DFT results

Formula & Space group & System & measured & Functional & Remark & Result \\
\hline
Cu$_4$Ni$_2$Ca & I4/mmm, No. 139 & - & - & PBEsol & - & mean density of states in a window of roughly ±0.2 eV centred on E$_F$ 0.569 states/eV per atom \\
Cu$_6$Au$_5$Mn(001) & Immm, No. 71 & slab thickness = 5.9 Å & - & r²SCAN & - & mean density of states in a window of roughly ±0.2 eV centred on E$_F$ 0.372 states/eV per atom; largest atomic spin magnetic moment 4.188 μB \\
BiAu & - & (001) thin film, thickness t ≈ 12 Å & - & optB88-vdW & - & mean density of states in a window of roughly ±0.2 eV centred on E$_F$ 0.475 states/eV per atom \\
NiCo & Pnma, No. 62 & - & NiCo (alloy, Fm-3m): ordered moment 1.8 μB (for Co, neutron diffuse scattering) & rev-vdW-DF2 & - & mean density of states in a window of roughly ±0.2 eV centred on E$_F$ 1.042 states/eV per atom; spin polarisation near the Fermi level -71.38 %; largest atomic spin magnetic moment 1.687 μB \\
Ni$_3$Ir & P4/mmm, No. 123 & - & - & PBEsol & - & mean density of states in a window of roughly ±0.2 eV centred on E$_F$ 1.635 states/eV per atom; mean magnitude of the group velocity on the Fermi surface 2.217 10⁵ m/s; spin polarisation near the Fermi level -16.09 %; G$_{VRH}$ 119.2 GPa; Young's modulus (Voigt–Reuss–Hill average) 310.0 GPa; elastic modulus C$_{11}$ 433.5 GPa \\
HgP$_2$(11$\bar{2}$0) & P6$_3$/mmc, No. 194 & slab thickness = 9.9 Å & - & TM & doubtful & mean density of states in a window of roughly ±0.2 eV centred on E$_F$ 0.266 states/eV per atom \\
VTiGe & P4/nmm, No. 129 & - & - & r²SCAN+rVV10 & - & mean density of states in a window of roughly ±0.2 eV centred on E$_F$ 0.537 states/eV per atom \\
Sn$_2$Ag$_2$Au$_3$(001) & C2/m, No. 12 & slab thickness = 12.7 Å & - & r²SCAN & - & mean density of states in a window of roughly ±0.2 eV centred on E$_F$ 0.274 states/eV per atom \\
Pt$_5$Rh$_2$(001) & C2/m, No. 12 & slab thickness = 18.2 Å & - & r²SCAN & - & mean density of states in a window of roughly ±0.2 eV centred on E$_F$ 1.790 states/eV per atom \\
ScV2B6 & P6/mmm & (10-10) surface, 9.1 Å film & - & PBEsol & - & mean density of states in a window of roughly ±0.2 eV centred on E$_F$ 0.351 states/eV per atom \\
AgPt$_4$(110) & C2/m, No. 12 & slab thickness = 7.8 Å & - & PBEsol & - & mean density of states in a window of roughly ±0.2 eV centred on E$_F$ 1.568 states/eV per atom \\
Sn$_2$Al$_2$Sr$_3$(100) & Immm, No. 71 & slab thickness = 8.9 Å & - & rev-vdW-DF2 & - & mean density of states in a window of roughly ±0.2 eV centred on E$_F$ 0.722 states/eV per atom \\